ordered Hg<sub>0.6</sub>Zn<sub>0.4</sub>Te(1 0 0) surface (Imm2) (thickness t = 8.9 Å) was studied in HSE12s, where its calculated E<sub>g</sub>^dir equals 1.735 eV.
Within HSE06+D3, a 2D sheet of ordered MgBr<sub>0.5</sub>I<sub>1.5</sub> (Pm) (layer count 2) is found to have a calculated E<sub>g</sub>^dir of 4.627 eV and a hole effective mass (harmonic mean over directions) of 0.493 m_0.
The (010) surface of IrAsTe (Pca21) (6.2 Å film) was studied in HISS+SOC (remark: doubtful: the step to a band edge, which was taken from another method's bands, may not hold here), where its calculated E<sub>g</sub>^dir equals 1.568 eV.
The (100) surface of RbSnCl3 (P21/m) (16.5 Å film) was studied in HSE06, where its calculated E<sub>g</sub>^dir equals 4.204 eV.
The (100) surface of Mg3S2Se (Immm) (7.4 Å film) was studied in GW (G₀W₀@PBEsol), where its calculated E<sub>g</sub>^dir equals 3.277 eV.
Within HSE06, GaCd<sub>2</sub>AgSe<sub>4</sub>(1 0 0) surface (I-42m) (thickness t = 9.0 Å) is found to have a calculated E<sub>g</sub>^dir of 2.020 eV. As measured, bulk GaCd2AgSe4 (Pmn21) has a band gap of 1.7 eV (293 K, optical absorption edge).
HfSnSe<sub>3</sub> (P2<sub>1</sub>/m) was studied in N12-SX, where its calculated E<sub>g</sub>^dir equals 0.586 eV.
Within HSE06+D3, a 2D sheet of Sb<sub>2</sub>STe<sub>2</sub> (P2/m) (layer count 3) is found to have a calculated E<sub>g</sub>^dir of 0.585 eV.
A 2D sheet of InSbTe<sub>3</sub> (Pnma) (layer count 1) was studied in HSE06+D3(BJ), where its calculated E<sub>g</sub>^dir equals 1.500 eV and its hole effective mass (harmonic mean over directions) equals 0.340 m_0.
Within PBEsol, Na<sub>2</sub>CsH<sub>2</sub>F(0 1 0) surface (Immm) (thickness t = 6.9 Å) is found to have a calculated E<sub>g</sub>^dir of 3.255 eV.
Within HSEsol, InAl2P2As (Cm) is found to have a calculated E<sub>g</sub>^dir of 2.294 eV.
CuPt-ordered GaP<sub>0.5</sub>As<sub>0.5</sub>(11-20) surface (thickness t = 7.8 Å) was studied in PBEsol, where its calculated E<sub>g</sub>^dir equals 1.571 eV. Experimentally, GaP0.5As0.5 (alloy, F-43m) has a smallest direct gap of 2.04 eV (polycrystal, 1e+17 carriers per cm³, 300 K, electroreflectance).
A 2D sheet of ordered Zr<sub>0.5</sub>Ti<sub>0.5</sub>Se<sub>2</sub> (C2/m) (layer count 1) was studied in HSE06+D3(BJ), where its calculated E<sub>g</sub>^dir equals 0.623 eV.
MoZnN<sub>2</sub> (P6<sub>3</sub>mc) was studied in HSEsol, where its calculated E<sub>g</sub>^dir equals 2.027 eV.
TlYSeTe(11-20) surface (P-6m2) (thickness t = 4.2 Å) was studied in HSEsol, where its calculated E<sub>g</sub>^dir equals 2.879 eV.
Within HSE06, In<sub>4</sub>RbI<sub>5</sub>(1 1 0) surface (I4/m) (thickness t = 7.7 Å) is found to have a calculated E<sub>g</sub>^dir of 3.117 eV.